Computed values

According to r2SCAN, La$_{4}$SeS$_{3}$Po$_{2}$ (Cm) has an ε$_{s}$ of 16.

At the r²SCAN+SOC level, HfPt$_{2}$Zn (P4/mmm) shows a density of states within about 0.2 eV of the Fermi energy of 0.501 states/eV per atom.

According to LAK, lithium phosphate (Li$_{3}$PO$_{4}$) (P$\bar{4}$3m) has a volume per atom of 15 Å³/atom. In the lab, Li3PO4 (Pnma) shows a volume of 9.89 Å³/atom (diffraction).

According to HSE06, Hf$_{2}$VSe$_{4}$Te$_{2}$ (P3m1) (on the lattice of Hf2SnSe4Te2) has a calculated electronic band gap of 0.0 eV.

At the PBEsol level, CaLu$_{2}$Ru (P4/mmm) (on the lattice of CaY2Ru) (remark: doubtful) shows a Fermi-surface average of v$_{F}$ of 2.915 10⁵ m/s.

According to PBEsol, BaIn$_{2}$Te$_{3}$Se (C2) has a harmonic average of the effective mass of holes over crystal directions of 0.380 m₀, a VRH shear modulus G of 14.41 GPa, an E$_{Hill}$ of 36.16 GPa, a frequency of the highest optical mode at Γ in the computed cell of 206.0 cm⁻¹, a formation energy referenced to the I422 phases of BaIn$_{2}$Te$_{4}$ and BaIn$_{2}$Se$_{4}$ of 10.57 meV atom⁻¹ and a ν$_{H}$ of 0.255.

According to CHGNet 0.3.0 (machine-learned potential), InAl$_{3}$N$_{4}$ (Pm) has a volume per atom of 12 Å³/atom.

At the HSE06 level, BeSiBi$_{2}$ (I$\bar{4}$2d) shows an electron effective mass of 0.15 m₀.